Simulation summary

At the HSE06 level, orthorhombic In<sub>4</sub>NAs<sub>3</sub> (Pmm2) shows an atomic volume of 24.6 Å³ per atom.

According to r²SCAN, cubic HgO<sub>2</sub> (Pa-3) (pressure: 5 GPa) has an atomic volume of 13.2 Å³ per atom. When HgO2 (Pbca) at ambient pressure is measured, the volume is 14.62 Å³/atom (diffraction).